BaZrAl$_{4}$Si$_{4}$ (P2/m) | vdW-DF-C09 | mean atomic volume: 20.8 Å3/atom
InPN$_{2}$O (Cm) | revPBE | mean atomic volume: 14.0 Å3/atom
InAlO$_{3}$ (Cm) | DFT (PBEsol) | mean atomic volume: 11.4 Å3/atom
MgMnS$_{2}$ (Cm) | DFT (PBE) (remark: not the ground state) | mean atomic volume: 18.0 Å3/atom
Ti$_{4}$CoIr$_{3}$Sb$_{4}$ (P-43m) | PET-OMat-S (machine-learned potential) | mean atomic volume: 19.0 Å3/atom
AuGaTe$_{2}$ (P3m1) | DFT-LDA | mean atomic volume: 29.3 Å3/atom
In9Al2GaTe3Se9 (P31m) | PBE+D3(BJ) | mean atomic volume: 29.1 Å3/atom
Ca$_{4}$SiBr$_{4}$ (P-43m) | PET-OMAD-S (machine-learned potential) | mean atomic volume: 34.4 Å3/atom
ordered K$_{0.5}$Li$_{0.5}$NbSe$_{2}$ (P-3m1) | PET-OMat-S (machine-learned potential) | mean atomic volume: 20.9 Å3/atom
Cd$_{3}$MgZn$_{2}$S$_{4}$Se$_{2}$ (P3m1) | DFT (PBEsol) | mean atomic volume: 23.7 Å3/atom
ordered W$_{0.5}$Mo$_{0.5}$Se$_{0.5}$S$_{1.5}$ (P3m1) | r2SCAN+rVV10 | mean atomic volume: 18.7 Å3/atom
In2Ga2As3P (Pm) | PET-OMat-S (machine-learned potential) | mean atomic volume: 25.8 Å3/atom
BaTiTe$_{3}$ (P6$_{3}$/mmc) | DFT (PBE) | mean atomic volume: 32.3 Å3/atom
ordered Ta$_{0.5}$Nb$_{0.5}$N (P-6m2) | DFT (PBEsol) | mean atomic volume: 10.7 Å3/atom
rock-salt ScAs (Fm-3m) | DFT (PBEsol) | mean atomic volume: 19.8 Å3/atom; vs experiment: volume = 20.39 Å³/atom (diffraction)
CoNi2Cu (Pmm2) | EAM (force field) | mean atomic volume: 11.2 Å3/atom
Ta2MoCN2 (Amm2) | DFT (PBE) | mean atomic volume: 11.5 Å3/atom
TiTaGe$_{2}$Si$_{2}$ (C2) | DFT (PBEsol) | mean atomic volume: 14.9 Å3/atom
Fe$_{2}$PBr (P4mm) | PBE+D3(BJ) | mean atomic volume: 17.5 Å3/atom
Mn2Fe3 (Fmmm) | MACE-MPA-0 (machine-learned potential) | mean atomic volume: 11.2 Å3/atom
Mg3PSb (Cmme) | DFT (PBE) | mean atomic volume: 25.3 Å3/atom
ZrTiGe2Si2 (C2) | DFT (PBEsol) | mean atomic volume: 15.8 Å3/atom
monoclinic InSe | PBE+D3(BJ) | mean atomic volume: 25.9 Å3/atom
MnFePdSi (F-43m) | MACE-MPA-0 (machine-learned potential) | mean atomic volume: 12.7 Å3/atom
HfMoN2 (P-6m2) | PET-MAD-S 1.6 (machine-learned potential) | mean atomic volume: 12.6 Å3/atom
Na$_{4}$H$_{3}$F (Pm-3m) | DFT (PBEsol) | mean atomic volume: 13.3 Å3/atom
ordered Ga$_{0.6}$Al$_{0.4}$Sb (Imm2) | DFT (PBE) | mean atomic volume: 30.1 Å3/atom
ordered NiGe$_{0.5}$Si$_{0.5}$ (P2$_{1}$/m) | SevenNet-l3i5 (machine-learned potential) | mean atomic volume: 12.9 Å3/atom
Al$_{4}$GaB$_{7}$N$_{12}$ (P3m1) | PET-OMat-S (machine-learned potential) | mean atomic volume: 8.0 Å3/atom
Cs$_{4}$BiNbCl$_{12}$ (R-3m) | MACE-MPA-0 (machine-learned potential) (remark: doubtful: it relaxed to a cell whose proportions differ from the given one's by over 8%) | mean atomic volume: 39.6 Å3/atom
WMoS4 (Cm) | PET-MAD-S 1.6+D3(BJ) (machine-learned potential) | mean atomic volume: 17.8 Å3/atom
LaThZn (Ima2) | DFT (PBEsol) | mean atomic volume: 26.1 Å3/atom